According to HISS+SOC, RbNaCaH4 [I4mm] has a computed E_g of 4.58 eV.
According to OFR2, BaSrBi2O2Te3 [Cm] (remark: doubtful) has an electron effective mass m* of 0.40 m_0.
At the DFT (PBEsol) level, Ni3AuSn2 [P6/mmm] shows a basal-plane resistivity scaling figure of merit (ρ_0λ) of 20.67 10⁻¹⁶ Ω m², a ρ_0λ along c of 9.374 10⁻¹⁶ Ω m², a Poisson's ratio (Hill) of 0.328, an aggregate compressional wave velocity V_P of 4.483 km/s, a shear sound speed (polycrystalline) of 2.267 km/s and a Debye temperature from elastic constants of 298.1 K.
According to AM05, TaCu2Al [P4/mmm] (remark: doubtful) has a density of states within about 0.2 eV of the Fermi energy of 0.480 states/eV per atom and an average Fermi velocity of 5.974 10⁵ m/s.
According to rigid-ion Morse (force field), MgGeO3 [R32] has an incompressibility of 197 GPa. When MgGeO3 (ilmenite, R-3) is measured, the bulk modulus is 195 GPa (diamond-anvil powder XRD).
At the MACE-MPA-0 (machine-learned potential) level, ordered Hf0.5Ti0.25Zr0.25N [P2/m] shows a volume per atom of 11.4 Å³ per atom.
According to r2SCAN meta-GGA, MgCdHgSe3 [Imm2] has a wavenumber of the lowest-lying optical phonon at the Brillouin zone centre (negative if imaginary) of 26.74 cm^-1, a lattice thermal conductivity at 300 K, averaged over x, y and z of 1.404 W m-1 K-1 and an average lattice thermal conductivity of the isotopically pure crystal at 300 K of 1.423 W m-1 K-1.
According to HSE06 hybrid DFT, ruthenium tetraphosphide [C222_1] has a D_calc of 4.891 g/cc, a mean nearest-neighbour (NN) spacing of 2.201 Å, an a of 5.109 Å, a b lattice parameter of 10.56 Å, a c lattice constant of 5.661 Å and an average Ru-site bond length (6 nearest neighbors) of 2.349 Å. Experiment gives RuP4 (r (CdP4 type), P21/c) a density of 4.86 g/cm³ (298 K, X-ray density).
At the r2SCAN meta-GGA level, Sn4ZnSe5 [I4] shows a volume per atom of 26.6 Å³ per atom.
At the DFT (PBEsol) level, Li2CdSnS4 [I-42m] shows a wavenumber of the lowest-lying optical phonon at the Brillouin zone centre (negative if imaginary) of 69.88 cm^-1, a mean electronic dielectric constant ε_∞ of 5.298, a mean long-wavelength refractive index of 2.302 and an optical birefringence (extraordinary minus ordinary) of -0.092.
According to evGW@r2SCAN, ordered Mg0.25Zn0.5Cd0.25S0.25Te0.75 [Pm] has a computed E_g of 2.17 eV.
At the DFT-LDA level, trilithium nitride [Pm-3m] (under uniaxial strain of +3% in the [001] direction) shows a volume per atom of 14.7 Å³ per atom. In experiments on unstrained Li3N (P6/mmm), the volume is 11.36 Å³/atom (diffraction).